First-principles data

Compound  Symmetry  Theory  Theoretical band gap [eV]  experiment
CdSb-type ZnAs  -  DD-r2SCANH with spin-orbit coupling  0.88  band gap 0.9 eV (diffuse reflectance)
cubic ordered Mg0.25Zn0.75S  P-43m, no. 215  HSE  3.63  Mg0.25Zn0.75S (alloy, P63mc): band gap 3.95 eV (film, 300 K, optical transmission)